alpha-CF4 (space group C2/c, #15), at 1.5 GPa by PET-OMAD-S+D3(BJ) (machine-learned potential) => mean atomic volume 11.7 Å^3/atom; vs lab value: CF4 (C2/c) at ambient pressure: volume = 13.28 Å³/atom (diffraction)
C6Cl6 (space group P21/c, #14) by HSE06+D3 (remark: doubtful) => electron effective mass m* 3.87 mₑ
Cu2In2S3Te (space group C2), at 4 GPa by PBEsol => mean atomic volume 21.6 Å^3/atom
Hg2PtPd2O8 (space group C2/m, #12) by TASK => theoretical smallest direct gap 1.376 eV
Ti2TaIr (space group Ama2) by SevenNet-0 (machine-learned potential) => formation energy -0.57 eV/atom
Ru4Ir2MoW (space group Amm2, #38) by PBEsol => formation energy -0.22 eV/atom
Cu7W6 (space group R-3m, #166) by r2SCAN+SOC => mean density of states in a window of roughly ±0.4 eV centred on EF 0.656 states/eV per atom
CTe2 (space group P42/mnm, #136), at 3 GPa by r2SCAN+rVV10 => mean atomic volume 28.4 Å^3/atom
AlN (space group F-43m, #216), at 6 GPa by G0W0+BSE => n at 589 nm including e–h interaction 2.177; vs lab value: AlN (phase not stated) at ambient pressure: refractive index = 2.2 (visible light)
tetragonal NbKO3, +2% biaxial (110) strain at constant perpendicular cell length by r2SCAN => theoretical bandgap energy 1.91 eV
Sn4PdRhBa2 (space group Amm2, #38), at 1.5 GPa by BEEF-vdW => mean density of states in a window of roughly ±0.2 eV centred on EF 0.463 states/eV per atom
Bi4STe5 (space group Cm, #8), [010]–[001] shear strain: +0.75% by r2SCAN+D3(BJ) => mh* (harmonic average over directions) 0.186 mₑ, strain-induced change in total energy 0.148 meV/atom, shear stress component 0.190 GPa
CdGePSb (space group Pc, #7), P1-ordered, unlike-pair fraction 50% by LDA (remark: doubtful: it includes the strain energy of another functional's geometry) => relative energy vs. I212121 ordering 13.88 meV/atom
PdCo5 (space group P-3m1, #164), in the unit cell of Ir5Pd by LAK => mean density of states in a window of roughly ±0.2 eV centred on EF 0.971 states/eV per atom, electron spin polarization in an energy window around EF -72.10 %, maximum atom-resolved spin moment 2.170 μB
Hg3MgS3Te (space group P3m1, #156) by HSE06 => theoretical bandgap energy 0.00 eV
CoRu7Nb2 (space group P3m1, #156) by HSEsol => mean density of states in a window of roughly ±0.2 eV centred on EF 0.619 states/eV per atom, electron spin polarization in an energy window around EF -2.13 %, maximum atom-resolved spin moment 2.146 μB